With GGA-PBEsol, we obtain for Ta3AlC2 (P63/mmc) (-1.5% uniaxial strain along [0001]) a volume of 13.0 Å³ per atom. When unstrained Ta3AlC2 (P63/mmc) is measured, the volume is 13.32 Å³/atom (293 K, diffraction).
Calculations on rhombohedral TaBiBa<sub>2</sub>O<sub>6</sub> (No. 148) (-2% biaxial strain parallel to (0001)) with GGA-PBE yield a volume of 16.0 Å³ per atom.
Calculations on rhombohedral ZrSi<sub>2</sub>N<sub>4</sub> (No. 160) with GGA-PBEsol yield a volume of 10.4 Å³ per atom.
Calculations on orthorhombic In<sub>2</sub>Ni<sub>3</sub>Cu<sub>3</sub>Sb<sub>2</sub> (No. 25) with GGA-PBEsol yield a volume of 15.9 Å³ per atom.